DFT results

tin selenide (Sn₂Se₃) (R-3m, no. 166) by LDA -> elastic constant C33 51.85 GPa, elastic constant C44 10.10 GPa, Poisson's ratio (Hill average) 0.352
Lu₂AsO₂ (I4/mmm, no. 139) by r²SCAN -> formation energy -2.91 eV/atom
intermetallic MgLu₂Ag (Fm-3m, no. 225) by PET-OMat-S (machine-learned potential) -> longitudinal speed of sound in a polycrystal 3.358 km/s, transverse speed of sound in a polycrystal 1.871 km/s, elastic Debye temperature 215.1 K
intermetallic AuAgCu₂ (I4/mmm, no. 139) by PBEsol -> resistivity times mean free path, ρλ (mean over directions) 8.179 10⁻¹⁶ Ω m², resistivity times mean free path, ρλ (in the basal plane) 8.264 10⁻¹⁶ Ω m², resistivity times mean free path, ρλ (along c) 8.014 10⁻¹⁶ Ω m², Poisson's ratio (Hill average) 0.387, longitudinal speed of sound in a polycrystal 4.025 km/s, transverse speed of sound in a polycrystal 1.730 km/s
scandium cadmium bismuth oxide (ScCd₂BiO₆) (R3, no. 146) by SevenNet-0 (machine-learned potential) -> formation energy -1.63 eV/atom
indium aluminum sulfide (InAlS₃) (R3m, no. 160), +2.25% biaxial strain in the (0001) plane, other dimensions held by M08-SO -> theoretical band gap 4.87 eV
tetragonal BaPbO₃ by SevenNet-l3i5+D3(BJ) (machine-learned potential) -> volume 16.1 Å³/atom; vs measured: BaPbO3 (C2/m): volume = 15.47 Å³/atom (diffraction)
ZnHg₅Se₄Te₂ (P3m1, no. 156) by r²SCAN -> lowest optical phonon at the zone centre (negative if imaginary) 14.07 cm⁻¹
magnesium nitride (Mg₃N₂) (R-3c, no. 167) by CAM-B3LYP -> volume 11.7 Å³/atom
Cr2FeAl (Pmmm), +1.2% biaxial strain in the (001) plane by r²SCAN -> volume 12.7 Å³/atom
ZnAu2F8 (C2/m) by BEEF-vdW -> theoretical band gap 1.51 eV
intermetallic Au₅Cu (P-3m1, no. 164) by r²SCAN -> resistivity from phonons at 300 K (in the basal plane) 3.265 μΩ cm, resistivity from phonons at 300 K (along c) 4.465 μΩ cm, electron-phonon coupling constant λ 0.238, electrons' mean free path at 300 K 25.30 nm
SrCa₂PbTe₂Se₂ (P2/m, no. 10) by r2SCAN-L -> energy of mixing from SrCa2PbTe4 and SrCa2PbSe4 in the P2/m structure 50.20 meV/atom
CrGe (P213), +0.5% biaxial strain in the (001) plane by r²SCAN -> density of states within about 0.2 eV of the Fermi level 0.522 states/eV per atom, spin polarisation near the Fermi level -43.39 %, largest spin moment on one atom 2.055 μB, energy relative to the unstrained cell 0.585 meV/atom, mean in-plane stress, positive in tension 1.429 GPa
titanium iron hydride (Ti₂FeH₂) (I4/mmm, no. 139) by r²SCAN -> lowest optical phonon at the zone centre (negative if imaginary) 195.5 cm⁻¹
B₂Al₄N₅P (P3m1, no. 156) by HSE06 -> lowest optical phonon at the zone centre (negative if imaginary) 37.16 cm⁻¹